Calculated properties

zinc beryllium telluride (Zn3BeTe4) [#156] was studied in DFT-r2SCAN, where its r2SCAN high-frequency relative permittivity equals 7.42. Within DFT-r2SCAN, strontium silver technetium oxide (Sr2AgTcO6) [#14] is found to have a r2SCAN high-frequency relative permittivity of 8.87. AsTeSe2 [#1] was studied in DFT-r2SCAN, where its r2SCAN high-frequency relative permittivity equals 7.66. Within DFT-r2SCAN, titanium trisulfide [#11] is found to have a r2SCAN high-frequency relative permittivity of 9.71. defect chalcopyrite zinc thiogallate was studied in DFT-r2SCAN, where its r2SCAN high-frequency relative permittivity equals 5.50. Within DFT-r2SCAN, Hg2Ga2S5 [C2] is found to have a r2SCAN high-frequency relative permittivity of 6.40. Within DFT-r2SCAN, CuZnBeAlTe4 [#82] is found to have a r2SCAN high-frequency relative permittivity of 7.94. RbTm5TeS7 [#8] was studied in DFT-r2SCAN, where its r2SCAN high-frequency relative permittivity equals 5.45. mercury scandium fluoride (HgSc2F6) [#227] was studied in DFT-r2SCAN, where its r2SCAN high-frequency relative permittivity equals 2.54. Within DFT-r2SCAN, chalcopyrite copper gallium telluride [#122] is found to have a r2SCAN high-frequency relative permittivity of 11.71. As measured, it has an electronic permittivity of 8 (chalcopyrite, from refractive index squared). Within DFT-r2SCAN, strontium calcium molybdenum oxide (Sr2CaMoO6) [#14] is found to have a r2SCAN high-frequency relative permittivity of 4.29. Within DFT-r2SCAN, Li2BaAl2O2N2 [#83] is found to have a r2SCAN high-frequency relative permittivity of 4.52. Within DFT-r2SCAN, BaAg2SiSe2S2 [C2] is found to have a r2SCAN high-frequency relative permittivity of 5.99. Within DFT-r2SCAN, Cd2SnSiAs4 [I-4] is found to have a r2SCAN high-frequency relative permittivity of 12.58. Within DFT-r2SCAN, sodium niobium oxide (NaNbO2) [#194] is found to have a r2SCAN high-frequency relative permittivity of 7.78. Ge2SiO6 [#136] was studied in DFT-r2SCAN, where its r2SCAN high-frequency relative permittivity equals 3.74. NaBa4Lu3H6O6 [#148] was studied in DFT-r2SCAN, where its r2SCAN high-frequency relative permittivity equals 3.74. Zn2TiGeN4 [#82] was studied in DFT-r2SCAN, where its r2SCAN high-frequency relative permittivity equals 6.52. Within DFT-r2SCAN, magnesium tantalum nitride (Mg2TaN3) [#15] is found to have a r2SCAN high-frequency relative permittivity of 8.00. Within DFT-r2SCAN, CuTe2I [P21/c] is found to have a r2SCAN high-frequency relative permittivity of 10.26. Ga2Ge2O7 [P21/c] was studied in DFT-r2SCAN, where its r2SCAN high-frequency relative permittivity equals 3.35. Si9O17 [#144] was studied in DFT-r2SCAN, where its r2SCAN high-frequency relative permittivity equals 2.55. Within DFT-r2SCAN, Li4Sc3Zr7Ir8Cu3Sn6Sb4 [#8] is found to have a r2SCAN high-frequency relative permittivity of 18.80. CdP2H [#13] was studied in DFT-r2SCAN, where its r2SCAN high-frequency relative permittivity equals 7.42. Within DFT-r2SCAN, LiAgSiS3 [#20] is found to have a r2SCAN high-frequency relative permittivity of 5.13. Within DFT-r2SCAN, Sr3Mg4ON4 [C2/m] is found to have a r2SCAN high-frequency relative permittivity of 5.01. Within DFT-r2SCAN, defect chalcopyrite HgGa2S4 [I-4] is found to have a r2SCAN high-frequency relative permittivity of 6.07. Within DFT-r2SCAN, sodium magnesium aluminum telluride (NaMgAl13Te20) [#1] is found to have a r2SCAN high-frequency relative permittivity of 6.73. Within DFT-r2SCAN, cerium(IV) silicate [#141] is found to have a r2SCAN high-frequency relative permittivity of 5.19. lithium zirconium nitride (LiZr2N3) [#164] was studied in DFT-r2SCAN, where its r2SCAN high-frequency relative permittivity equals 7.93. Within DFT-r2SCAN, indium aluminum nitride (InAl4N5) [#4] is found to have a r2SCAN high-frequency relative permittivity of 4.73. Experiment gives Al0.8In0.2N (alloy, P63mc) an electronic permittivity of 4.57 (film, in the basal plane, 300 K, spectroscopic ellipsometry). Cu3PSeS3 [#31] was studied in DFT-r2SCAN, where its r2SCAN high-frequency relative permittivity equals 9.46.